At the DFT-PBE level, δ′-NbN in #194 shows a volume of 10.8 Å³/atom. Measurements on it find a volume of 10.55 Å³/atom (diffraction).
According to DFT-PBEsol, MgZn2Te3 in #44 has a volume of 29.7 Å³/atom.
At the DFT-r2SCAN level, wurtzite SiGe in P63mc shows a volume of 21.3 Å³/atom.
According to DFT-PBEsol, ScAl3N4 in P-43m has a volume of 11.4 Å³/atom.
At the Stillinger-Weber (force field) level, Cd4SeS2Te in #25 shows a volume of 27.6 Å³/atom.
At the DFT-PBE level, CuAgO in Cmme shows a volume of 15.8 Å³/atom.
According to DFT-PBE, Nb2CO in #166 has a volume of 11.6 Å³/atom.
According to DFT-PBEsol, FeB-type TiSi in #62 has a volume of 14.5 Å³/atom.
At the DFT-PBE level, K2MgMnF6 in C2/m shows a volume of 14.4 Å³/atom.
At the MACE-MPA-0 (machine-learned potential) level, BaSrHfTiO6 in #129 shows a volume of 13.7 Å³/atom.
According to MACE-MPA-0 (machine-learned potential), ZrTi2NbN4 in #160 has a volume of 10.6 Å³/atom.
According to PET-OMat-S (machine-learned potential), InScO3 in #12 has a volume of 13.1 Å³/atom.